Simulation summary

- GdVO₃ in Pm3̄m, lattice parameters set to PrVO₃ values: PBEsol+U+SOC (remark: doubtful) maximum site-projected spin moment 6.863 μB
- RuCo₅Cu₂ in P6̄m2, +1.12% shear deformation between [112̄0] and [0001]: DFT (PBEsol) total magnetic moment per atom 1.0 μ_B/atom
- CH7F5N6O2S in P-1, at 3 GPa: CHGNet 0.3.0+D3(BJ) (machine-learned potential) (remark: doubtful: it relaxed to a cell whose proportions differ from the given one's by over 8%) volume per atom 8 Å³/atom; vs experimental value: CH7F5N6O2S (P-1) at ambient pressure: volume = 10.11 Å³/atom (293 K, diffraction)
- Ba₃MnSb₂O₆ in P3̄m1, at a pressure of 3 GPa: HSE06 hybrid DFT calculated VBM–CBM gap 0.0 eV